formula	space group	expt.	functional	remark	result
AlBO3	P6322	-	HSE06	-	calculated direct gap Eg^dir 5.97 eV; crystal density 3.54 g/cm^3; energy above the convex hull of competing phases 124 meV per atom
Hf2RhIrBi2	P-4m2	-	r2SCAN+rVV10	-	calculated direct gap Eg^dir 0.29 eV
Cs2AgTaTe4	Fddd	-	HSE06	-	calculated direct gap Eg^dir 2.35 eV; calculated band gap including spin-orbit coupling 2.11 eV
Mg2Zn2GeSi2As6S	P1	-	r2SCANh	-	calculated direct gap Eg^dir 2.27 eV; crystal density 4.16 g/cm^3
LaTaO4	P2/c	-	HSE06	-	calculated direct gap Eg^dir 5.83 eV; calculated band gap including spin-orbit coupling 5.53 eV
NF3	Pa-3	-	HSE06	-	calculated direct gap Eg^dir 8.96 eV
columbite MgNb2O6	-	optical gap 4.2 eV (single crystal, 15 K, optical absorption edge)	HSE06	-	calculated direct gap Eg^dir 5.20 eV
ZnGaNOF6	P3	-	HSE06+D3	-	calculated direct gap Eg^dir 5.08 eV; crystal density 3.40 g/cm^3; energy above the convex hull of competing phases 11 meV per atom
LaHoTi2O5S2	I4mm	-	r2SCANh	4f levels left out	calculated direct gap Eg^dir 1.74 eV; calculated band gap including spin-orbit coupling 1.66 eV
Sc5Pt2Au3Sn3Sb2	Imm2	-	HSE06	-	calculated direct gap Eg^dir 0.63 eV; crystal density 9.09 g/cm^3; energy above the convex hull of competing phases 12 meV per atom
P2S3	P21/c	-	HSE06	-	calculated direct gap Eg^dir 2.87 eV
Ca3Al2TiSi3O13F2	P-1	-	HSE06	-	calculated direct gap Eg^dir 4.95 eV; crystal density 3.46 g/cm^3; energy above the convex hull of competing phases 16 meV per atom
rutile OsO2	-	density 11.4 g/cm³ (tetragonal, 298 K)	HSE06	-	calculated direct gap Eg^dir 0.50 eV; crystal density 11.49 g/cm^3
LiSiSe	P-3m1	-	HSE06	-	calculated direct gap Eg^dir 1.18 eV; calculated band gap including spin-orbit coupling 1.08 eV
Rb3Ba2ReO4(AsO4)2	I41/acd	-	r2SCAN0	-	calculated direct gap Eg^dir 4.44 eV; crystal density 4.76 g/cm^3; energy above the convex hull of competing phases 121 meV per atom
Ag2InGaO4	P-3m1	-	r2SCAN	-	calculated direct gap Eg^dir 1.71 eV
Li2PbSiTe4	I-42m	-	HSE06	-	calculated direct gap Eg^dir 1.53 eV
LiTl2FeF6	Fm-3m	-	HSE06	-	calculated direct gap Eg^dir 3.57 eV
TlAlF4	P4/mmm	-	HSE06	-	calculated direct gap Eg^dir 5.57 eV
ordered Ga0.5Al0.5N	Pmn21	-	HSE06	-	calculated direct gap Eg^dir 4.12 eV
LiBe2GaSe4	Pc	-	r2SCAN+rVV10	-	calculated direct gap Eg^dir 2.66 eV
Mg(NO3)2	Pa-3	density 2.3 g/cm³ (cubic, 298 K)	HSE06	-	calculated direct gap Eg^dir 6.02 eV; crystal density 2.24 g/cm^3; energy above the convex hull of competing phases -187 meV per atom
HgInSbTe	P3m1	-	HSE06	-	calculated direct gap Eg^dir 0.10 eV
Ga4Zr3O12	C2/m	-	HSE06	-	calculated direct gap Eg^dir 4.93 eV; calculated band gap including spin-orbit coupling 4.91 eV